Calculated properties

HSE06 predicts that ZrTi3Se8 in Cm has a calculated band gap of 0.85 eV. SCAN predicts that AlBNP in #156 (-2% axial strain in the [1-100] direction) has a calculated band gap of 1.41 eV. HSE06 gives ordered Ga0.5Al0.5As in #12 a calculated band gap of 0.81 eV. revPBE0 predicts that PtPdSe4 in P21/c has a calculated band gap of 1.73 eV. ωB97X predicts that K4IBrCl2F4 in #38 has a calculated band gap of 8.21 eV. HSE12s gives Cu2TlAlS4 in #121 a calculated band gap of 1.21 eV. DD-RSH-CAM gives RbTlS in #156 a calculated band gap of 2.70 eV. PBEsol predicts that TiPt2 in #63 has a calculated band gap of 0.00 eV. PBEsol0 predicts that MgMn3STe3 in #38 (remark: not the ground state) has a calculated band gap of 2.29 eV. GLLB-SC gives BaSn3Te4 in #65 a calculated band gap of 0.78 eV. MS-PBEl predicts that Sn3Ge8Si in #156 ([11-20], [0001] shear strain component = +4.5%) has a calculated band gap of 0.00 eV. HSE06 gives CaSnSSe in #25 (keeping the SrSnSSe lattice) a calculated band gap of 0.55 eV. r²SCAN0 gives As2S3 (arsenic(III) sulfide) in #31 a calculated band gap of 3.56 eV. In experiments on As2S3 (amorphous), the optical gap is 2.34 eV (optical absorption). Hartree-Fock gives GaAl3BP5 in #160 a calculated band gap of 7.52 eV. HISS+SOC predicts that ordered Ba0.5Sr0.5Zn0.5Cd1.5AlSi in #1 has a calculated band gap of 0.00 eV. r²SCAN+D3(BJ)-ATM gives ordered MgAl0.75Ga0.25AsO in #1 a calculated band gap of 1.72 eV. HSE06 predicts that chalcopyrite zinc germanium arsenide (uniaxial strain ∥ [100]: -3%, transverse dimensions constant) has a calculated band gap of 1.14 eV. Measurements on unstrained ZnGeAs2 (chalcopyrite, I-42d) find a band gap of 1.15 eV (300 K). HSE06 predicts that Lu2Sc3In2N7 in R3m has a calculated band gap of 1.62 eV. HSE06 gives NaAlS2 in C2 (on the lattice of NaAlSe2) a calculated band gap of 4.09 eV. WC gives ordered Ba1.5Sr0.5SnS4 in #5 a calculated band gap of 2.47 eV. WC predicts that Ca4PCl5 in C2/m (+1% uniaxial strain along [100]) has a calculated band gap of 1.89 eV. r²SCAN+rVV10 gives CsRbSF6 in #156 a calculated band gap of 4.63 eV. r2SCAN predicts that ordered In0.6Ga0.4P0.4Sb0.6 in #160 (keeping the In3Al2P2Sb3 lattice) has a calculated band gap of 0.00 eV. LDA gives RbHS (rubidium hydrosulfide) in #63 ((001) biaxial strain, ε = +2%) a calculated band gap of 2.88 eV. r2SCAN gives MnFeAl4 in P4/mmm a calculated band gap of 0.00 eV. BEEF-vdW predicts that LaZnSi3 in I-4m2 has a calculated band gap of 0.00 eV. WC gives TiAs in P-6m2 (-3% biaxial strain in the (0001) plane, other dimensions held) a calculated band gap of 0.00 eV. Measurements on unstrained TiAs (P63/mmc) find a band gap of 0 eV (metallic, no gap). LDA predicts that CaLa2Te3 in P-3m1 (+1.8% shear strain between [0001] and [1-100]) has a calculated band gap of 0.00 eV. HSE06+D3(BJ) gives Ti3S3Se2Te in #146 (uniaxial strain ∥ [0001]: +3.6%, transverse dimensions constant) a calculated band gap of 0.00 eV. HSE06 gives MgCd2Se2Te in Cm a calculated band gap of 1.91 eV. PBE0-1/3 gives kesterite Cu2ZnGeS4 in I-4 (+3% biaxial strain in the (110) plane) a calculated band gap of 3.18 eV. When unstrained Cu2ZnGeS4 (kesterite, I-4) is measured, the band gap is 1.85 eV (direct). HSEsol+SOC gives CuAuIn4 in #123 a calculated band gap of 0.00 eV.